DFT results

Within PBEsol, Cd5NiO6 in C2/m is found to have a longitudinal wave speed cL in a polycrystal of 5.156 km s⁻¹, a polycrystalline transverse sound velocity of 2.449 km s⁻¹ and a Debye temperature (elastic) of 356.1 K.

Within HISS, Na2LiAg2AuC6 in C2 is found to have a longitudinal wave speed cL in a polycrystal of 3.889 km s⁻¹, a polycrystalline transverse sound velocity of 2.070 km s⁻¹ and a Debye temperature (elastic) of 253.1 K.

Within PBEsol, RuPtRhAl3 in Amm2, #38 is found to have a longitudinal wave speed cL in a polycrystal of 5.628 km s⁻¹, a polycrystalline transverse sound velocity of 3.081 km s⁻¹ and a Debye temperature (elastic) of 424.2 K.

Zr8SiGe3 in P422 was studied in PBEsol, where its longitudinal wave speed cL in a polycrystal equals 5.960 km s⁻¹, its polycrystalline transverse sound velocity equals 3.558 km s⁻¹ and its Debye temperature (elastic) equals 437.1 K.

Within LDA, Ca2SiO4 in P21/m, #11 (remark: doubtful) is found to have a longitudinal wave speed cL in a polycrystal of 7.396 km s⁻¹, a polycrystalline transverse sound velocity of 3.467 km s⁻¹ and a Debye temperature (elastic) of 501.5 K.

Rb4H3Cl in Pm-3m, #221 was studied in PBEsol, where its longitudinal wave speed cL in a polycrystal equals 3.112 km s⁻¹, its polycrystalline transverse sound velocity equals 1.813 km s⁻¹ and its Debye temperature (elastic) equals 193.0 K.

TaNb3Pt in Cm, #8 was studied in PBEsol, where its longitudinal wave speed cL in a polycrystal equals 4.943 km s⁻¹, its polycrystalline transverse sound velocity equals 2.438 km s⁻¹ and its Debye temperature (elastic) equals 317.8 K.

Mg4CoPt3Sb4 in P-43m, #215 was studied in HSE06, where its longitudinal wave speed cL in a polycrystal equals 4.370 km s⁻¹, its polycrystalline transverse sound velocity equals 2.283 km s⁻¹ and its Debye temperature (elastic) equals 280.3 K.

Within PBEsol, BaPb5Sr2Ta4O18 in P-6, #174 is found to have a longitudinal wave speed cL in a polycrystal of 3.921 km s⁻¹, a polycrystalline transverse sound velocity of 1.824 km s⁻¹ and a Debye temperature (elastic) of 243.3 K.

Within PBEsol, Mo6RuAl in Pm-3, #200 is found to have a longitudinal wave speed cL in a polycrystal of 6.267 km s⁻¹, a polycrystalline transverse sound velocity of 3.046 km s⁻¹ and a Debye temperature (elastic) of 413.5 K.

Mg2SnSiP4 in I-4, #82 was studied in PBEsol, where its longitudinal wave speed cL in a polycrystal equals 6.045 km s⁻¹, its polycrystalline transverse sound velocity equals 3.155 km s⁻¹ and its Debye temperature (elastic) equals 371.0 K.

Sc4N3 in Pm-3m, #221 was studied in PET-MAD-S 1.6 (machine-learned potential), where its longitudinal wave speed cL in a polycrystal equals 9.446 km s⁻¹, its polycrystalline transverse sound velocity equals 5.970 km s⁻¹ and its Debye temperature (elastic) equals 833.3 K.

Within PBEsol, Ga3AlP2N2 in Pmm2, #25 is found to have a longitudinal wave speed cL in a polycrystal of 6.811 km s⁻¹, a polycrystalline transverse sound velocity of 3.816 km s⁻¹ and a Debye temperature (elastic) of 510.1 K.

Within PBEsol, Ti2MoGa2 in C2/m is found to have a longitudinal wave speed cL in a polycrystal of 5.570 km s⁻¹, a polycrystalline transverse sound velocity of 2.893 km s⁻¹ and a Debye temperature (elastic) of 388.4 K.

Within PBEsol, Fe5Ir in Cmmm, #65 is found to have a longitudinal wave speed cL in a polycrystal of 5.486 km s⁻¹, a polycrystalline transverse sound velocity of 2.941 km s⁻¹ and a Debye temperature (elastic) of 430.0 K.

GaN in P42/mnm, #136 was studied in PBEsol, where its longitudinal wave speed cL in a polycrystal equals 7.087 km s⁻¹, its polycrystalline transverse sound velocity equals 3.889 km s⁻¹ and its Debye temperature (elastic) equals 565.5 K. Experimentally, GaN (P63mc) has a longitudinal speed of sound of 7.799 km/s (single crystal, average of measured single-crystal elastic constants), a transverse speed of sound of 4.44 km/s (from the single-crystal elastic constants) and a Debye temperature of 653 K (single crystal, from elastic constants, average of measured single-crystal elastic constants).

Within PET-OMat-S (machine-learned potential), Ti3InB in Pm-3m, #221 is found to have a longitudinal wave speed cL in a polycrystal of 6.675 km s⁻¹, a polycrystalline transverse sound velocity of 4.051 km s⁻¹ and a Debye temperature (elastic) of 526.0 K.

Within EAM (force field), PtPd6Cu in Fm-3m, #225 is found to have a longitudinal wave speed cL in a polycrystal of 4.480 km s⁻¹, a polycrystalline transverse sound velocity of 2.091 km s⁻¹ and a Debye temperature (elastic) of 288.6 K.

IrRhZnSn in F-43m was studied in PET-MAD-S 1.6 (machine-learned potential), where its longitudinal wave speed cL in a polycrystal equals 4.296 km s⁻¹, its polycrystalline transverse sound velocity equals 1.992 km s⁻¹ and its Debye temperature (elastic) equals 270.9 K.

Within PBEsol, In4AlP4As in Imm2, #44 is found to have a longitudinal wave speed cL in a polycrystal of 4.942 km s⁻¹, a polycrystalline transverse sound velocity of 2.680 km s⁻¹ and a Debye temperature (elastic) of 305.3 K.

Within PBEsol, SrLuCo4Ge4 in Cmmm, #65 is found to have a longitudinal wave speed cL in a polycrystal of 5.082 km s⁻¹, a polycrystalline transverse sound velocity of 2.903 km s⁻¹ and a Debye temperature (elastic) of 383.8 K.

Within PBEsol, Y6AsPSe4 in C2/m is found to have a longitudinal wave speed cL in a polycrystal of 5.116 km s⁻¹, a polycrystalline transverse sound velocity of 2.905 km s⁻¹ and a Debye temperature (elastic) of 338.0 K.

Within PET-OMat-S (machine-learned potential), ZrAuCuZn in F-43m, #216 is found to have a longitudinal wave speed cL in a polycrystal of 3.869 km s⁻¹, a polycrystalline transverse sound velocity of 1.467 km s⁻¹ and a Debye temperature (elastic) of 194.1 K.

Within PBEsol, MnPt5 in Cmmm, #65 is found to have a longitudinal wave speed cL in a polycrystal of 4.421 km s⁻¹, a polycrystalline transverse sound velocity of 2.173 km s⁻¹ and a Debye temperature (elastic) of 296.6 K.

LiCd2InTeSe3 in Cm, #8 was studied in PBEsol, where its longitudinal wave speed cL in a polycrystal equals 3.297 km s⁻¹, its polycrystalline transverse sound velocity equals 1.625 km s⁻¹ and its Debye temperature (elastic) equals 178.0 K.

Within PBEsol, Mg2HgZnTe3S in Cm is found to have a longitudinal wave speed cL in a polycrystal of 3.547 km s⁻¹, a polycrystalline transverse sound velocity of 1.737 km s⁻¹ and a Debye temperature (elastic) of 188.3 K.

Ti6PtGa in Pm-3 was studied in PET-MAD-S 1.6 (machine-learned potential), where its longitudinal wave speed cL in a polycrystal equals 5.247 km s⁻¹, its polycrystalline transverse sound velocity equals 2.677 km s⁻¹ and its Debye temperature (elastic) equals 354.6 K.

MgHf3N in Pm-3m, #221 was studied in SevenNet-0 (machine-learned potential), where its longitudinal wave speed cL in a polycrystal equals 4.785 km s⁻¹, its polycrystalline transverse sound velocity equals 2.452 km s⁻¹ and its Debye temperature (elastic) equals 309.5 K.

Within PBEsol, KOsF6 in R-3m, #166 (remark: doubtful: two programs disagree under PBEsol) is found to have a longitudinal wave speed cL in a polycrystal of 2.253 km s⁻¹, a polycrystalline transverse sound velocity of 1.087 km s⁻¹ and a Debye temperature (elastic) of 145.4 K.

Within HSE06, MgLu3N in Pm-3m, #221 is found to have a longitudinal wave speed cL in a polycrystal of 4.260 km s⁻¹, a polycrystalline transverse sound velocity of 2.511 km s⁻¹ and a Debye temperature (elastic) of 297.9 K.

Within PBEsol, Hf6W3PdAu2 in Cmmm, #65 is found to have a longitudinal wave speed cL in a polycrystal of 3.955 km s⁻¹, a polycrystalline transverse sound velocity of 1.939 km s⁻¹ and a Debye temperature (elastic) of 246.5 K.

Within MACE-MPA-0 (machine-learned potential), Nb2FeMn in Fm-3m, #225 is found to have a longitudinal wave speed cL in a polycrystal of 5.585 km s⁻¹, a polycrystalline transverse sound velocity of 2.642 km s⁻¹ and a Debye temperature (elastic) of 363.0 K.